Al3Pd5 in Pbam, (010)-plane biaxial strain: +1.5% by GGA-PBEsol => cell length a 5.438 angstrom, lattice constant b 10.35 angstrom, c-axis lattice parameter 4.076 angstrom, crystal density 8.879 g/cm³, average nearest-neighbor distance ⟨d_NN⟩ 2.543 angstrom, shortest Pd–neighbor distance in the first coordination shell 2.479 angstrom; vs observed: Al3Pd5 (Pbam): a = 5.35, b = 10.41, c = 4.03 Å (diffraction, on the paper's own axes); unstrained Al3Pd5 (Pbam): density = 9.073 g/cm³ (X-ray)